First-principles data

crystal; symmetry; experimental value; method; mean atomic volume [Å^3/atom]
Br₄F₃Ge₂Y; No. 187; -; r2SCAN+rVV10; 26.5
AsBiCaSrZn; No. 46; -; HSE06; 29.0
In₇Te₁₀; No. 155; volume = 35.52 Å³/atom (diffraction); r2SCAN+rVV10; 36.3
AgBr₄Na₂Tl; No. 123; -; r2SCAN; 29.2
BiLaNi; No. 216; -; r2SCAN+rVV10; 24.7
B₄HfW; No. 71; -; PBEsol; 9.1
Rb₂Se; No. 62; Rb2Se (Fm-3m): volume = 42.97 Å³/atom (diffraction); r2SCAN; 39.0
LaNi₅Sb₃; No. 63; -; PBEsol; 17.2
Lu3Ni4Ir2B3; C222; -; r2SCAN; 13.6
HgSnSr; No. 186; -; r2SCAN; 29.3
O₄OsSn₃W; No. 160; -; r2SCAN+rVV10; 16.7
Ca₂O₄Ta; No. 61; -; r2SCAN+rVV10; 13.2